Calculations on Cu₂NiO₂ (space group C2/c) with r2SCAN yield a cell volume per atom of 12.4 Å³ per atom.

Calculations on As at an interstitial site in Sc₃C₄ (space group P4/mnc) with r2SCAN yield a net spin moment change of the simulation cell after inserting one arsenic atom of 0.00 μ_B.

With HSE06, we obtain for InNbO4 (space group P2/c) a theoretical energy band gap of 4.84 eV.

Calculations on Ti₇TaC₈ (space group Fm3̄m) with r2SCAN yield a density ρ of 6.19 g/cm3, an energy relative to competing phases of -2 meV/atom, a cohesive energy per atom of 7.33 eV per atom and a DOS at the Fermi level of 0.17 per eV per atom.

Calculations on LiSc₂O₃ (space group Immm) with r2SCAN yield a bulk elastic modulus of 160 GPa.

Calculations on AgNbO3 (space group Cmcm) with HSE06 yield a theoretical lowest direct bandgap of 2.36 eV. Experiment gives AgNbO3 (Pbcm) a band gap of 2.8 eV (polycrystal, UV-vis absorption).

Calculations on GeSeS (space group I2₁2₁2₁) with the study of doping limits (r2SCAN, against HSE06's band edges) yield a p-type Fermi level limit above Ev of 0.16 eV and an n-type pinning energy below the CBM of 0.24 eV.

With r2SCAN+U, we obtain for perovskite DyVO₃ a cell volume per atom of 11.2 Å³ per atom.

Calculations on Ni₇Ge₃ (space group C2/m) with r2SCAN yield an enthalpy of formation of -0.22 eV per atom.

Calculations on the (110) surface plane of pyrochlore calcium pyrotantalate with r2SCAN+rVV10 (remark: a learned potential puts a cut that couldn't be used 0.35 J/m² lower) yield a semilocal IP of 3.93 eV and an EA (semi-local DFT) of 1.16 eV.

With r2SCAN, we obtain for Pd₃Cu₃Ga₂ (space group P4̄m2) a bulk elastic modulus of 167 GPa.

With r2SCAN, we obtain for the (112) surface of BaIrIn2 (space group Cmcm) an E_surf of 0.75 J/m².

With r2SCAN, we obtain for the (211) surface plane of C12A7 electride (Ca₆Al₇O₁₆) an E_surf of 1.18 J/m².

Calculations on the (112̄2) surface plane of titanium monosulfide (space group P6̄m2) with r2SCAN+rVV10 yield an E_surf of 1.89 J/m².

With a search for surface states (r2SCAN), we obtain for Sr2GaTaO6 (space group I4/m) (remark: may differ on a face or cut of like energy) a theoretical energy by which filled surface states extend into the bandgap of 0.86 eV.

With r2SCAN, we obtain for the (111) surface plane of Zr₂TcRu (space group Fm3̄m) an E_surf of 2.60 J/m².

With HSE06, we obtain for MgZn₂Te₂S (space group Imm2) a theoretical lowest direct bandgap of 2.63 eV and a theoretical electronic band gap Eg with SOC included of 2.46 eV.

With r2SCAN, we obtain for Ca₃Pd₆Ga₂ (space group Im3̄m) a density ρ of 6.94 g/cm3, an energy relative to competing phases of 18 meV/atom, a cohesive energy per atom of 4.09 eV per atom and a DOS at the Fermi level of 0.39 per eV per atom.

Calculations on K2NiF4-type strontium orthotitanate with r2SCAN yield an average surface energy γ_avg of the Wulff particle of 0.956 J/m², a percentage area of the main crystallographic form in the equilibrium habit of 38 %, a flatness of the equilibrium crystal shape of 1.24, an elongation of the equilibrium crystal shape of 1, an equilibrium crystal shape (ECS) sphericity Ψ of 0.88 and a formation energy E_f of 5 nm NPs of -3.235 eV per atom.

Calculations on the (100) surface of Li3CuAg4 (space group I4/mmm) with r2SCAN yield an E_surf of 0.80 J/m².

With r2SCAN, we obtain for the (201) surface plane of Ti₃Pd₇ (space group C2/m) an E_surf of 1.92 J/m².

With r2SCAN+rVV10, we obtain for SrCe₂Cu₄Ge₄ (space group Immm) a cell volume per atom of 19.6 Å³ per atom.

With r2SCAN, we obtain for Nb₁₁W₅ (space group Pm3̄m) a magnetic moment per atom of 0.00 μB per atom.

Calculations on Co₃Ga₂ (space group P4/mmm) with r2SCAN yield a density ρ of 9.06 g/cm3, an energy relative to competing phases of 18 meV/atom, a cohesive energy per atom of 4.08 eV per atom and a DOS at the Fermi level of 0.51 per eV per atom.

With r2SCAN+rVV10, we obtain for the (110) surface plane of Al₈BiAs₇ (space group F4̄3m) an E_surf of 0.87 J/m².

With r2SCAN, we obtain for Y15C19 (space group P4/mnc) a shear modulus μ of 75 GPa and a Young's modulus E of 186 GPa.

With r2SCAN, we obtain for Mn6AlGe (space group P4/mmm) a cell volume per atom of 14.0 Å³ per atom.

With HSE06+D3, we obtain for KNdCdTe₃ (space group Cmcm) a density ρ of 5.71 g/cm3 and an energy relative to competing phases of 12 meV/atom.

Calculations on Tb5ZnS4 (space group I4/m) with r2SCAN yield a bulk elastic modulus of 88 GPa.

Calculations on perovskite-type ScRh₃B with r2SCAN yield an enthalpy of formation of -0.80 eV per atom.

With r2SCAN, we obtain for the (112) surface of Cu2BeGeSe4 (space group I-42m) (remark: on the Se side of (112), next to Se) an Ea(H₂(g) dissociative adsorption, r2SCAN) of 0.968 eV, an adsorption energy ΔE_ads of H₂ dissociated into neighboring fragments, calculated with r2SCAN of -0.15 eV and a H₂ dissociation TS energy (r2SCAN) of 0.97 eV.

With r2SCAN, against HSE06's band edges, we obtain for Mg at an interstitial site in Bi₃Ga₅O₁₂ (space group Ia3̄d) a depth of the donor charge transition level from the CBM of 1.39 eV and a depth of the deepest CTL from the closest band edge of 1.39 eV.